DFT results

TiSnO4 [I-4m2] was studied in PBE, where its computed smallest direct gap equals 2.634 eV.
Rb2AgInCl6 double perovskite [Fm-3m] (using the Cs2AgInCl6 cell parameters) was studied in revPBE+D3(BJ), where its computed smallest direct gap equals 1.026 eV.
LiAg2P [Fm-3m] was studied in SevenNet-l3i5 (machine-learned potential) (remark: without LO-TO splitting), where its top optical phonon equals 302 cm-1.
CaMgFeH6 [F-43m] was studied in PBEsol, where its lowest optical phonon at the zone centre (negative if imaginary) equals 182.4 cm⁻¹, its mean electronic relative permittivity equals 5.431, its long-wavelength refractive index (mean over directions) equals 2.330 and its birefringence (extraordinary less ordinary index) equals 0.000.
GaAlAs2 [P3m1] was studied in PBE, where its volume equals 23.8 Å³/atom.
Within BLYP, a 2D slab of Mg2FeO6 is found to have a density of states within about 0.2 eV of the Fermi level of 0.587 states/eV per atom and a largest spin moment on one atom of 2.306 μB.
lanthanum hexaboride [Pm-3m] was studied in PET-OMat-S (machine-learned potential), where its volume equals 10.2 Å³/atom. Measurements on it find a volume of 10.26 Å³/atom (diffraction).
Pb2CGe [R3m] was studied in PET-MAD-S 1.6 (machine-learned potential), where its bulk modulus equals 55 GPa.
Within PBEsol, hcp rhenium (+1.6% uniaxial deformation along [1-100]) is found to have a density of states within about 0.2 eV of the Fermi level of 0.819 states/eV per atom, an energy relative to the unstrained cell of 5.575 meV/atom and a uniaxial stress, positive in tension of 7.495 GPa.
Fe2Co3Ni3 [P-4m2] was studied in MS2, where its density of states within about 0.2 eV of the Fermi level equals 0.505 states/eV per atom, its spin polarisation near the Fermi level equals -42.17 % and its largest spin moment on one atom equals 2.882 μB.
Within LDA, TiGeSi [Fdd2] (+1.2% shear strain between [100] and [001]) is found to have a computed band gap of 0.00 eV.
Within PET-OMat-S (machine-learned potential), Nb2MnCo3 [P6_3/mmc] (remark: without LO-TO splitting) is found to have a top optical phonon of 357 cm-1.
zinc-blende indium(III) arsenide (-3% isotropic strain within the (001) plane) was studied in PBEsol, where its density equals 5.736 g/cm³, its mean distance to the nearest neighbour equals 2.615 Å, its shortest distance from As to its first shell of neighbours equals 2.615 Å, its longest distance from As to its first shell of neighbours equals 2.615 Å and its strain normal to the (001) plane equals 3.300 %. Experimentally, unstrained InAs (cubic, F-43m) has a density of 5.67 g/cm³ (298 K).
B3PAsSb [P3m1] was studied in HSE06@PBE, where its computed smallest direct gap equals 2.239 eV.
Within PBEsol, GeSi5N8 [R-3m] (-0.75% biaxial strain in the (0001) plane) is found to have a lattice constant a of 5.487 Å, a lattice constant c of 13.63 Å, a density of 4.557 g/cm³, a mean distance to the nearest neighbour of 1.809 Å, a shortest distance from Si to its first shell of neighbours of 1.767 Å and a longest distance from Si to its first shell of neighbours of 1.901 Å.
chalcopyrite silver indium diselenide was studied in PBEsol, where its volume equals 27.2 Å³/atom. In experiments on it, the volume is 27.27 Å³/atom (diffraction).
Within r²SCAN, aluminium selenide [R3] (+1.5% isotropic strain within the (0001) plane) is found to have a strain normal to the (0001) plane of -0.732 %.
Within PBE+U, LuRe2FeO8 [P2/c] is found to have a net moment of 0.00 μB/atom.
hafnium titanate [P-4m2] was studied in r²SCAN, where its volume equals 10.4 Å³/atom.
Within WC, LiBeP [P4/nmm] (using the LiBeAs cell parameters) (remark: doubtful) is found to have an elastic constant C44 of 36.08 GPa, a Poisson's ratio (Hill average) of 0.174, a longitudinal speed of sound in a polycrystal of 6.954 km/s, a transverse speed of sound in a polycrystal of 4.368 km/s and an elastic Debye temperature of 590.7 K.
Within r2SCAN+D3(BJ), Ga5As2Sb3 [R3m] (+3% uniaxial deformation along [0001]) is found to have an energy relative to the unstrained cell of 8.169 meV/atom and a uniaxial stress, positive in tension of 3.319 GPa.
BaSrHfTiO6 [Pmm2] (-1.5% isotropic strain within the (001) plane) was studied in LDA, where its static permittivity equals 38.9.
Within PET-OMat-S (machine-learned potential), PtNi2PdGe2Si2 [Pm] is found to have a lowest optical phonon at the zone centre (negative if imaginary) of 95.62 cm⁻¹.
Na4AlVO6 [F222] was studied in HSE06, where its computed smallest direct gap equals 2.917 eV.